DFT results

- GaPt5Sb2 [#55], non-spin-polarized: DFT (PBE) computed bandgap energy 0.0 eV
- Cs2HgZnF6 [P-6m2]: HSE06 hybrid DFT computed bandgap energy 4.4 eV
- inverse spinel cadmium orthostannate [#74]: G0W0 with spin-orbit coupling computed bandgap energy 2.0 eV
- Cu2O12S3 [#148]: r2SCAN meta-GGA computed bandgap energy 0.7 eV
- HLu3O10Ta2 [#9]: r2SCANh computed bandgap energy 4.8 eV
- CsInSe6Sn2 [#1]: HSEsol computed bandgap energy 2.2 eV [experiment: CsInSe6Sn2 (trigonal): band gap 1.78 eV]
- Ge4H7P3 [#1]: HSE06 hybrid DFT computed bandgap energy 1.4 eV
- F4LiMo [#13]: r2SCAN+U computed bandgap energy 4.7 eV
- LaLiO4Ti [#40]: HSE06 hybrid DFT computed bandgap energy 5.9 eV
- IrZr [#63]: r2SCAN meta-GGA computed bandgap energy 0.0 eV
- B2IrV2 [#127]: r2SCAN meta-GGA computed bandgap energy 0.0 eV
- O6Sr2TeZn [#166]: HSE06 hybrid DFT computed bandgap energy 4.2 eV [experiment: O6Sr2TeZn (C2/m): band gap 4.14 eV (powder, 298 K, diffuse reflectance)]